Crystal	Symmetry	Case	Theory	Remark	Result	observed
a (101) superlattice of rutile TiO2 and GeO2	-	2 and 1 cation planes in turn, stress-free, space group P21/c, the ideal rutile cell's axes	r2SCAN+rVV10	not checked against measurements	unit cell parameter a 4.519 Å; b 4.516 Å; unit cell parameter c 2.944 Å; V per formula unit 30.04 Å3; maximum absolute deviation of the lattice angles α, β, γ from 90° 0.1 degrees	-
NaCl-type AlN with Sc substituting 58.3% of the cations	-	fully relaxed Sc28Al20N48 supercell, one special quasi-random structure	r2SCAN+rVV10	-	a lattice parameter 4.326 Å	-
wz-Al0.67Sc0.33N with a cation-site La concentration of 8.33%	-	(0001) epitaxial film, +3% biaxial strain, alloy modeled by one Al28Sc16La4N48 SQS	r²SCAN	not checked against measurements	a lattice parameter 3.434 Å; c lattice parameter 4.925 Å	-
wurtzite Al0.75Sc0.25N with Ga on 16.7% of the cation sites	-	(0001) film at -3% biaxial strain, one quasi-random Al28Sc12Ga8N48 cell	LDA	not checked against measurements	a lattice parameter 3.111 Å; c lattice parameter 5.150 Å	-
B19 MoIr	Pmma	axes b < a < c	RPBE	-	unit-cell parameter a 4.472 Å; b 2.786 Å; unit-cell parameter c 4.865 Å	a = 4.429, b = 2.752, c = 4.804 Å (diffraction, on the paper's own axes)
polar orthorhombic (Pca21) Hf0.5Zr0.5O2 with Ge on 6.25% of the cation sites	-	(001) epitaxial film, -1% biaxial strain, alloy modeled by one Hf15Zr15Ge2O64 SQS	GGA-PBEsol	not checked against measurements	a lattice parameter 5.214 Å; lattice parameter b 4.964 Å; c lattice parameter 5.077 Å	-
polar orthorhombic (Pca21) HfO2 with Sc on 6.25% of the cation sites and compensating vacancies on 1.56% of the O sites	-	(111) film at +1% biaxial strain, one quasi-random Hf30Sc2O63 cell	r²SCAN	not checked against measurements	a lattice parameter 5.261 Å; lattice parameter b 5.046 Å; c lattice parameter 5.093 Å	-
Ca2InN	Cmcm, #63	b > c > a	r²SCAN	-	unit-cell parameter a 3.487 Å; b 20.312 Å; unit-cell parameter c 4.965 Å	a = 3.532, b = 20.204, c = 4.969 Å (X-ray diffraction, on the paper's own axes)
layered hexagonal phase of ZnO containing lithium at 8.33% and gallium at 8.33% of the cation sites, constrained to stay flat	-	fully relaxed Zn40Li4Ga4O48 supercell, one special quasi-random structure	GGA-PBEsol	not checked against measurements	a lattice parameter 3.401 Å; c lattice parameter 4.450 Å	-
layered hexagonal (held flat) AlN with La on 8.33% of the cation sites, with the dopants confined to every second basal plane	-	stress-free, Al44La4N48 cell	r2SCAN+rVV10	not checked against measurements	a lattice parameter 3.406 Å; c lattice parameter 4.233 Å	-
wz-AlN with a cation-site Sc concentration of 16.7%	-	(0001) epitaxial film, +2% biaxial strain, alloy modeled by one Al40Sc8N48 SQS	r2SCAN+rVV10	not checked against measurements	a lattice parameter 3.244 Å; c lattice parameter 4.902 Å	-
Pd5ZnSe	P4/mmm, #123	-	r²SCAN	-	unit-cell parameter a 3.956 Å; unit-cell parameter c 6.999 Å	a = 3.936, c = 6.913 Å (single crystal, 100 K, single-crystal synchrotron X-ray diffraction)